{"formula": "RbF", "sg": "Fm-3m", "case": "(001) surface, 8.2 Å film", "xc": "DFT-LDA", "ionization potential (IP) [eV]": 6.10}
{"formula": "marcasite-type osmium diantimonide", "xc": "mBJ", "theoretical width of the largest electronic gap close to E_F [eV]": 0.550, "theoretical energy gap between occupied and unoccupied states [eV]": 0.550, "experimental value": "band gap 0.2 eV"}
{"formula": "In2S3 (diindium trisulfide)", "sg": "R-3, No. 148", "xc": "DFT-LDA", "atomic volume [Å^3/atom]": 22.2, "experimental value": "In2S3 (R-3c): volume 21.83 Å³/atom (diffraction)"}
{"formula": "Ni2GeSi", "sg": "Pmc21", "xc": "DFT (PBE)", "unit-cell edge length a [Å]": 3.452, "unit-cell parameter b [Å]": 5.729, "unit-cell edge length c [Å]": 5.250, "ρ [g/cc]": 6.976, "average distance from each atom to its closest neighbor [Å]": 2.317, "minimum distance between any two atoms [Å]": 2.291}
{"formula": "TaTiN2", "sg": "P-3m1, No. 164", "case": "(10-10) surface, 10.2 Å thin film", "xc": "DFT (PBE)", "surface energy σ [J/m^2]": 1.83}
{"formula": "Mo2CoS4", "sg": "C2/m", "xc": "DFT (PBE)", "atomic volume [Å^3/atom]": 15.2, "experimental value": "volume 15.82 Å³/atom (diffraction)"}
{"formula": "SiO2", "sg": "P1", "case": "As substituting for O (site 3 of 8), 1 in 16", "xc": "DFT (PBE)", "unit-cell edge length a [Å]": 4.885, "unit-cell parameter b [Å]": 7.323, "unit-cell edge length c [Å]": 7.212, "mean dopant–neighbour distance over the 2 closest atoms [Å]": 2.310, "atomic volume change ΔΩ/Ω_0 [%]": 2.317}
{"formula": "AlInScN3", "sg": "P3m1, No. 156", "case": "(11-20) surface, 9.4 Å thin film", "xc": "revPBE", "ionization potential (IP) [eV]": 3.86}
{"formula": "NbTiO4", "sg": "Cmmm, No. 65", "case": "(100) surface, 13.2 Å thin film", "xc": "DFT (PBE)", "vacuum work function [eV]": 4.72}
{"formula": "AlIn4P5", "sg": "R3m, No. 160", "case": "(11-20) surface, 8.2 Å thin film", "xc": "DFT-LDA", "ionization potential (IP) [eV]": 5.52}
{"formula": "tetragonal scheelite bismuth vanadium tetraoxide", "sg": "I41/a, No. 88", "case": "(001) surface, 11.6 Å thin film", "xc": "DFT (PBEsol)", "ionization potential (IP) [eV]": 7.22}
{"formula": "NbO (niobium(II) oxide)", "sg": "Pm-3m, No. 221", "case": "neutral niobium-site vacancy, 24-atom simulation cell, O-rich chemical potentials", "xc": "MACE-MPA-0 (machine-learned potential)", "ΔE_f [eV]": -2.72}
{"formula": "Ge3Sb2Se3Te3", "sg": "Cm, No. 8", "xc": "r2SCAN meta-GGA", "unit-cell edge length a [Å]": 13.12, "unit-cell parameter b [Å]": 5.940, "unit-cell edge length c [Å]": 8.843}
{"formula": "Nb2AsP", "sg": "Imm2, No. 44", "case": "(010) surface, 3.4 Å thin film", "xc": "DFT (PBEsol)", "ionization potential (IP) [eV]": 4.92}
{"formula": "Sn3SSe5", "case": "bismuth-for-selenium substitution (site 3 of 5) in a sheet, on 1 of 15 sublattice sites", "xc": "HSE06 hybrid DFT", "remark": "doubtful", "total spin magnetic moment of the cell [Bohr magnetons]": 1}
{"formula": "211 MAX phase AlTi2C", "xc": "DFT (PBE)", "DOS within ~0.2 eV of E_F [states/eV per atom]": 0.346}